{"compound": "SrPd2As2", "space_group": "P4/nmm, No. 129", "system": "(100) facet, 6.6 Å film", "method": "PBEsol", "work function [eV]": 4.07}
{"compound": "Sc3InN4", "space_group": "P2/c, No. 13", "method": "PBEsol", "volume [Å³/atom]": 11.5}
{"compound": "CdZn3O4", "space_group": "P3m1, No. 156", "system": "neutral zinc antisite on the cadmium site (Zn_Cd), 32-atom cell", "method": "PBE", "mean outward shift of the defect site's first shell of neighbours [Å]": -0.170, "largest shift of a host atom [Å]": 0.230}
{"compound": "Al6As2PSb3", "space_group": "Cm, No. 8", "method": "r2SCAN+rVV10", "hole mass (harmonic mean over directions) [m_e]": 0.225}
{"compound": "Ti2SnGeO8", "space_group": "Immm, No. 71", "system": "(001) facet, 9.8 Å film", "method": "PBEsol", "surface energy [J/m2]": 0.77}
{"compound": "In4GaP3Sb2", "space_group": "R3m, No. 160", "system": "(11-20) facet, 4.3 Å film", "method": "PBEsol", "mean distance to the nearest neighbour [Å]": 2.501, "distance between the film's outermost nuclei [Å]": 3.261, "shortest distance between two atoms [Å]": 2.298}
{"compound": "Ir2PtNiSi4", "space_group": "Pm, No. 6", "system": "gallium incorporated on the silicon sublattice (Ga_Si) (site 4 of 4), 12.5% Ga", "method": "LDA", "density of states within about 0.4 eV of the Fermi level [states/eV per atom]": 0.267}
{"compound": "Hf2CSn MAX phase", "space_group": "P63/mmc", "method": "PBE", "density of states within about 0.4 eV of the Fermi level [states/eV per atom]": 0.347}
{"compound": "AcH2", "space_group": "Fm-3m", "system": "(111) surface, 13.5 Å film", "method": "r2SCAN", "distance between the film's outermost nuclei [Å]": 11.94, "shortest distance between two atoms [Å]": 2.441}
{"compound": "InSbSeTe2", "space_group": "R3m, No. 160", "system": "magnesium incorporated on the antimony sublattice (Mg_Sb), 14.3% Mg", "method": "rev-vdW-DF2", "lattice constant a [Å]": 4.191, "lattice constant c [Å]": 29.21, "mean distance from the doped site to its 6 nearest neighbours [Å]": 2.896, "change in volume per atom [%]": -1.735}
{"compound": "Ti2ZrVO8", "space_group": "C222, No. 21", "method": "r2SCAN", "remark": "doubtful: it includes the strain energy of another functional's geometry", "energy of mixing from TiVO4 and TiZrO4 in the I-4m2 structure [meV/atom]": 12.51}
{"compound": "Ag6AlIn5O12", "space_group": "P-31m, No. 162", "method": "PBEsol", "electron effective mass [m_e]": 0.32}
{"compound": "monoclinic silver(I) carbonate", "system": "(001) facet, 4.9 Å film", "method": "PBEsol", "ionization potential [eV]": 5.79}
{"compound": "Sc2Ge2S5", "space_group": "P-3m1, No. 164", "system": "sheet, 1 layer", "method": "rev-vdW-DF2", "mean distance to the nearest neighbour [Å]": 2.598, "height between the outermost atoms [Å]": 12.16, "lattice constant a [Å]": 3.762}
{"compound": "Mn2Fe3Co3", "space_group": "R-3m", "method": "MEAM (force field)", "bulk modulus [GPa]": 195}
{"compound": "CSi3", "space_group": "P3m1, No. 156", "system": "(11-20) facet, 8.4 Å film", "method": "PBEsol", "surface energy [J/m2]": 0.73}
{"compound": "C14 TaCo2", "space_group": "P63/mmc", "system": "(10-10) surface, 4.1 Å film", "method": "PBEsol", "surface energy [J/m2]": 3.13}
{"compound": "indium oxybromide (InOBr)", "space_group": "Pmmn, No. 59", "system": "sheet, 1 layer", "method": "HSE06@PBE", "calculated smallest direct gap [eV]": 3.499}
{"compound": "Ga2SeS", "space_group": "P-3m1", "system": "neutral Ga-on-Se antisite, 32-atom cell", "method": "PBE+D3(BJ)", "remark": "doubtful: the moment doesn't fit the electron count, so bands are partly filled on this k-mesh", "calculated gap between filled and empty levels [eV]": 0.000, "calculated widest gap near the Fermi level [eV]": 0.208}
{"compound": "In4Sb3As", "space_group": "P-43m, No. 215", "system": "mercury incorporated on the indium sublattice (Hg_In), 1 in 16", "method": "r2SCAN", "lattice constant a [Å]": 6.442, "mean distance from the doped site to its 4 nearest neighbours [Å]": 2.767, "change in volume per atom [%]": -0.403}
{"compound": "tetragonal tungsten disilicide", "space_group": "I4/mmm, No. 139", "system": "nickel incorporated on the silicon sublattice (Ni_Si), 1 in 18", "method": "PBE", "density of states within about 0.4 eV of the Fermi level [states/eV per atom]": 0.329}
{"compound": "Al5AsP2Sb2", "space_group": "P1, No. 1", "method": "LDA", "remark": "doubtful: it includes the strain energy of another functional's geometry", "energy of mixing from Al5As3Sb2 and Al5P3Sb2 in the C2 structure [meV/atom]": 0.715}
{"compound": "Ir5Co3Al8", "space_group": "Amm2, No. 38", "method": "PET-OMat-S (machine-learned potential)", "shear modulus (Hill average) [GPa]": 113.0, "Young's modulus (Hill average) [GPa]": 286.6}
{"compound": "B3 magnesium selenide", "system": "(110) facet, 10.5 Å film", "method": "vdW-DF", "ionization potential [eV]": 5.95}
{"compound": "MgCd3O4", "space_group": "P-43m", "method": "PBEsol", "calculated band gap [eV]": 0.40}
{"compound": "SnSiO4", "space_group": "P21212, No. 18", "method": "r2SCAN+rVV10", "remark": "doubtful: it includes the strain energy of another functional's geometry", "formation energy [eV/atom]": -2.32}
{"compound": "Sc2PtZn", "system": "(110) film, about 9 Å thick", "method": "PBEsol", "density of states within about 0.2 eV of the Fermi level [states/eV per atom]": 0.771}
{"compound": "HfVO4", "space_group": "Pc, No. 7", "method": "r2SCAN", "largest spin moment on one atom [μB]": 1.012}
{"compound": "LuScTa2O8", "space_group": "P2, No. 3", "system": "neutral tantalum self-interstitial (Ta_i), 24-atom cell, from the pure elements", "method": "PBE", "remark": "doubtful: it includes the strain energy of another functional's geometry", "formation energy [eV]": 4.91}
{"compound": "La2WO6", "space_group": "R-3, No. 148", "method": "PBE", "volume [Å³/atom]": 20.6, "experiment": "La2WO6 (Pmn21): volume 15.04 Å³/atom (298 K, diffraction)"}
{"compound": "Ge3Si3N8", "space_group": "Cc, No. 9", "method": "PBE", "lattice constant a [Å]": 8.059, "lattice constant b [Å]": 13.94, "lattice constant c [Å]": 5.827}
{"compound": "ZrNCl", "space_group": "R-3m", "system": "sheet, 2 layers", "method": "PET-OMAD-S+D3(BJ) (machine-learned potential)", "cleavage energy [J/m2]": 0.46}